Calculations on a neutral vacancy on the Fe sublattice (V_Fe) in CdI2-type FeI₂ (24-atom cell, I-rich) with optB88-vdW (remark: doubtful: it includes the strain energy of another functional's geometry) yield a defect formation energy of -1.77 eV.

Calculations on the (0001) surface of Mg3Sn in P63/mmc (12.9 Å film) with PBEsol yield a surface energy of 0.57 J/m2.

With MACE-MPA-0+D3(BJ) (machine-learned potential), we obtain for neutral interstitial O (Oᵢ) in CdCl2-type CdBr₂ (36-atom cell, Br-rich) a defect formation energy of 0.44 eV.

As measured, Y2Ge2O7 (P43212) has a volume of 13.01 Å³/atom (295 K, diffraction). With MACE-MPA-0 (machine-learned potential), we obtain for Y2Ge2O7 in C2/m a volume of 14.5 Å³/atom.